Calculated properties

orthorhombic Al2ZnAu2 in Pmmn
functional: LDA
remark: doubtful: it includes the strain energy of another functional's geometry
energy of formation: -0.38 eV/atom

hexagonal Ni3V in P63/mmc
functional: r2SCAN
volume: 10.9 Å³/atom
experimental value: Ni3V (I4/mmm): volume = 11.14 Å³/atom (diffraction)

In2TeS in Pmn21
functional: r2SCAN
remark: doubtful: it relaxed to a cell whose proportions differ from the given one's by over 8%
calculated smallest direct gap: 1.608 eV

(10-10)-oriented hexagonal Ni2Si surface in P-62m, 22.1 Å film
functional: HSE03
calculated band gap: 0.00 eV
experimental value: bulk Ni2Si (Pnma): band gap = 0 eV (metallic, no gap)

Bi2OS2 in C2/m
functional: HISS+SOC
remark: doubtful
hole mass (harmonic mean over directions): 0.760 m_e

(010)-oriented monoclinic Ga2Ni4Y2Sr surface in C2/m, 8.1 Å film
functional: r2SCAN
density of states within about 0.2 eV of the Fermi level: 0.832 states/eV per atom

orthorhombic SnZrHf in Pnma, neutral hafnium-on-tin antisite (Hf_Sn), 24-atom cell
functional: HSE12s
density of states within about 0.4 eV of the Fermi level: 0.645 states/eV per atom

Ta3Ti2C5 in R-3m
functional: PET-OMat-S (machine-learned potential)
elastic constant C44: 202.2 GPa
Poisson's ratio (Hill average): 0.238